Simulation summary

HISS+SOC predicts that the (100) face of stannite Ag2CdGeSe4 (slab thickness = 5.9 Å) has a calculated band gap of 2.21 eV. PBEsol+DMFT gives FeCo8Ni3 (space group #162) a calculated band gap of 0.00 eV. rMGGAC gives the (10-11) surface of Sn2Se3 (space group R-3c) (8.7 Å film) a calculated band gap of 0.00 eV. PBEsol predicts that the (100) surface of SrGeOSe2 (space group P212121) (7.0 Å film) has a calculated band gap of 2.22 eV. Experiment gives bulk SrGeOSe2 (orthorhombic, P212121) a band gap of 3.16 eV. HSE06 gives a film, in (10-10) orientation, of MgIr2Sn2 (~12 Å thick, indexed on the ordered crystal's axes, outermost Ir replaced by Ru) a calculated band gap of 0.00 eV. SCAN+rVV10 gives the (11-20) face of RaCoO6At (space group #149) (slab thickness = 5.2 Å) a calculated band gap of 0.81 eV. PBEsol gives the (100) surface of Li2SrAsH (space group Cmcm) (8.4 Å film) a calculated band gap of 1.48 eV. HSE06 gives the (001) face of LiPoO2Br (space group #11) (slab thickness = 21.5 Å) a calculated band gap of 2.85 eV. PBEsol0 predicts that CaAg2GeS2Se2 (space group #5) has a calculated band gap of 1.80 eV. r2SCAN+rVV10 predicts that the (100) face of Ir2Co (space group #12) (slab thickness = 9.3 Å) has a calculated band gap of 0.00 eV. HSE06 gives the (110) face of BaSr4Ca (space group #123) (slab thickness = 6.7 Å) a calculated band gap of 0.00 eV. HSE03 predicts that a (010) film of HfZr3Nb (about 14 Å thick (on the ordered crystal's own axes), with Sc for the outermost Zr) has a calculated band gap of 0.00 eV. r2SCAN predicts that the (11-20) face of Co3AgCu2 (space group #156) (slab thickness = 3.8 Å) has a calculated band gap of 0.00 eV. HSE12s predicts that the (101) face of CaCu4Zn2 (space group #139) (slab thickness = 7.8 Å) has a calculated band gap of 0.00 eV. r2SCAN predicts that the (11-20) surface of Zr3C2 (space group R-3m) (5.0 Å film) has a calculated band gap of 0.00 eV. HSE06 predicts that the (100) surface of CoAg3Cu2 (space group C2/m) (8.2 Å film) has a calculated band gap of 0.00 eV. r2SCAN gives a sheet of PtSnNb2S8 (space group Pm) (2 layers) a calculated band gap of 0.00 eV. r2SCAN predicts that W3Cr (space group #225) has a calculated band gap of 0.00 eV. PBEsol predicts that the (001) face of TiMnSb (space group #129) (slab thickness = 18.1 Å) has a calculated band gap of 0.00 eV. LDA gives the (100) face of BaGaAlTe4 (space group #125) (slab thickness = 8.4 Å) a calculated band gap of 1.61 eV. AM05 gives the (100) surface of Rb5Au3O2 (space group Pbam) (7.3 Å film) a calculated band gap of 0.85 eV. LDA predicts that Sr3PdCu (space group P21/m) has a calculated band gap of 0.00 eV. HSE06 gives Ca6NiAs2 (space group P-62m) a calculated band gap of 0.00 eV. r2SCAN predicts that TiTaO4 (space group #13) has a calculated band gap of 0.00 eV. vdW-DF-cx gives the (010) surface of Li2ZrO3 (space group Cmmm) (4.7 Å film) a calculated band gap of 3.48 eV. As measured, bulk Li2ZrO3 (C2/c) has a smallest direct gap of 5.5 eV (powder, UV-vis diffuse reflectance). r2SCAN predicts that copper disulphide (space group #166) has a calculated band gap of 0.00 eV. Experimentally, CuS2 (Pa-3) has a band gap of 0 eV (a metal, no gap). HSE06 predicts that the (010) face of Y6Bi3TeSe2 (space group #12) (slab thickness = 19.2 Å) has a calculated band gap of 0.00 eV. HSE06 gives the (100) face of TiNb4Ge3 (space group #140) (slab thickness = 10.1 Å) a calculated band gap of 0.00 eV. optPBE-vdW predicts that Hf4Pd2Ag5Au (space group #107) has a calculated band gap of 0.00 eV. revTPSS gives K2CdSiTe4 (space group #121) a calculated band gap of 1.31 eV. HSE06 predicts that Ba4GeBr4 (space group #12) has a calculated band gap of 0.91 eV. HSEsol predicts that LaYFe2CGe2 (space group #8) has a calculated band gap of 0.00 eV.